Computed values

formula & space group & case & expt. & functional & result \\
\hline
MgScCu & P$\bar{6}$2m & constrained to the MgScRh lattice & - & optB86b-vdW & density of states N(E) averaged over approximately E$_{F}$ ± 0.2 eV 0.970 states/eV per atom \\
Sb3Se2 & R-3m & - & - & PBEsol & density of states N(E) averaged over approximately E$_{F}$ ± 0.2 eV 0.608 states/eV per atom \\
Zr$_{2}$Se & P6$_{3}$/mmc & +1.5% equibiaxial strain in (11$\bar{2}$0) & - & TPSS & density of states N(E) averaged over approximately E$_{F}$ ± 0.2 eV 0.543 states/eV per atom \\
Nd2BiO2 & I4/mmm & - & - & PBEsol+SOC & density of states N(E) averaged over approximately E$_{F}$ ± 0.2 eV 2.085 states/eV per atom; largest single-site spin moment (m$_{max}$) 2.860 Bohr magnetons; largest absolute orbital contribution to an atom's magnetic moment 2.158 Bohr magnetons \\
D019 Fe3Sn & P63/mmc & -0.5% uniaxial strain along [1-100] & unstrained Fe3Sn (P63/mmc): ordered moment 2.27 μB (single crystal, for Fe, 2 K, SQUID saturation magnetisation per Fe) & r²SCAN & density of states N(E) averaged over approximately E$_{F}$ ± 0.2 eV 0.531 states/eV per atom; near-E$_{F}$ spin polarization -31.37 %; largest single-site spin moment (m$_{max}$) 2.793 Bohr magnetons \\
HfCu$_{4}$Pt & F$\bar{4}$3m & - & - & HSE06 & density of states N(E) averaged over approximately E$_{F}$ ± 0.2 eV 0.312 states/eV per atom \\
Na$_{2}$KPdCl$_{5}$F & Cm & - & - & HSE06 & density of states N(E) averaged over approximately E$_{F}$ ± 0.2 eV 0.163 states/eV per atom \\
Mo$_{2}$Ru & Cmme & constrained to the Mo$_{2}$Ag lattice & - & BLYP & density of states N(E) averaged over approximately E$_{F}$ ± 0.2 eV 1.299 states/eV per atom \\
CuAu2In4 & R-3m & - & - & r²SCAN & density of states N(E) averaged over approximately E$_{F}$ ± 0.2 eV 0.370 states/eV per atom \\
MgY$_{2}$Ag & Fm$\bar{3}$m & - & - & AM05 & density of states N(E) averaged over approximately E$_{F}$ ± 0.2 eV 1.214 states/eV per atom; average band velocity magnitude at E$_{F}$ 2.452 10⁵ m/s \\
SnGe5 & Imm2 & +4.5% biaxial strain in the (010) plane, other dimensions held & - & vdW-DF3-opt1 & density of states N(E) averaged over approximately E$_{F}$ ± 0.2 eV 0.091 states/eV per atom \\
CaZn$_{2}$P & Cm & - & - & LDA & density of states N(E) averaged over approximately E$_{F}$ ± 0.2 eV 0.279 states/eV per atom; average band velocity magnitude at E$_{F}$ 6.025 10⁵ m/s; Drude ħω_p (rms average over x, y and z) 3.955 eV; direction-averaged ρλ 21.46 10⁻¹⁶ Ω m² \\
Sr$_{4}$CuAu & P4/mmm & - & - & HSE06 & density of states N(E) averaged over approximately E$_{F}$ ± 0.2 eV 0.918 states/eV per atom \\
TiTe$_{2}$ (titanium(IV) telluride) & P6$_{3}$mc & +4.5% equibiaxial strain in (0001) & - & HSE06+D3(BJ) & density of states N(E) averaged over approximately E$_{F}$ ± 0.2 eV 0.337 states/eV per atom; strain energy per atom 27.96 meV/atom; direction-averaged in-plane stress σ$_{ip}$ (positive for tension) 4.045 GPa \\
Y$_{2}$AsSe & Pmmn & constrained to the La$_{2}$AsSe lattice & - & OFR2 & density of states N(E) averaged over approximately E$_{F}$ ± 0.2 eV 0.364 states/eV per atom \\
PdNi$_{2}$Al & P4/mmm & at 2.5 GPa & - & LDA & density of states N(E) averaged over approximately E$_{F}$ ± 0.2 eV 1.105 states/eV per atom; average band velocity magnitude at E$_{F}$ 2.348 10⁵ m/s; near-E$_{F}$ spin polarization -10.20 %; largest single-site spin moment (m$_{max}$) 0.110 Bohr magnetons \\
PtAlGe & F$\bar{4}$3m & - & - & HSE06 & density of states N(E) averaged over approximately E$_{F}$ ± 0.2 eV 0.327 states/eV per atom; average band velocity magnitude at E$_{F}$ 9.478 10⁵ m/s; shear modulus (VRH average) 32.89 GPa; polycrystalline Young's modulus (Hill) 91.24 GPa; second-order elastic constant C$_{11}$ 165.8 GPa; second-order elastic constant C$_{12}$ 119.1 GPa \\
Sr$_{2}$CuAl & R3m & - & - & PBEsol & density of states N(E) averaged over approximately E$_{F}$ ± 0.2 eV 0.935 states/eV per atom; average band velocity magnitude at E$_{F}$ 3.045 10⁵ m/s; shear modulus (VRH average) 7.04 GPa; polycrystalline Young's modulus (Hill) 18.96 GPa; second-order elastic constant C$_{11}$ 39.80 GPa; second-order elastic constant C$_{12}$ 21.56 GPa \\
Ba2CuZnSn2 & P-6m2 & - & - & optB88-vdW & density of states N(E) averaged over approximately E$_{F}$ ± 0.2 eV 0.595 states/eV per atom \\
theta-Al$_{2}$Cu & - & - & - & r²SCAN+rVV10 & density of states N(E) averaged over approximately E$_{F}$ ± 0.2 eV 0.318 states/eV per atom \\
ReRh$_{2}$ & Cmcm & - & - & PBEsol & density of states N(E) averaged over approximately E$_{F}$ ± 0.2 eV 0.629 states/eV per atom; shear modulus (VRH average) 175.8 GPa; polycrystalline Young's modulus (Hill) 450.7 GPa; Poisson's ratio (Hill) 0.282; longitudinal sound speed in the polycrystalline material 6.046 km s⁻¹; shear sound speed (polycrystalline) 3.333 km s⁻¹ \\
MgZrPdGa & F$\bar{4}$3m & - & - & rev-vdW-DF2 & density of states N(E) averaged over approximately E$_{F}$ ± 0.2 eV 0.412 states/eV per atom; average band velocity magnitude at E$_{F}$ 5.492 10⁵ m/s \\
AuMg$_{5}$ & P$\bar{6}$2m & - & - & MS-B86bl & density of states N(E) averaged over approximately E$_{F}$ ± 0.2 eV 0.274 states/eV per atom \\
Ba$_{2}$CuZn & R3m & at 1.5 GPa & - & rev-vdW-DF2 & density of states N(E) averaged over approximately E$_{F}$ ± 0.2 eV 0.868 states/eV per atom; average band velocity magnitude at E$_{F}$ 3.787 10⁵ m/s \\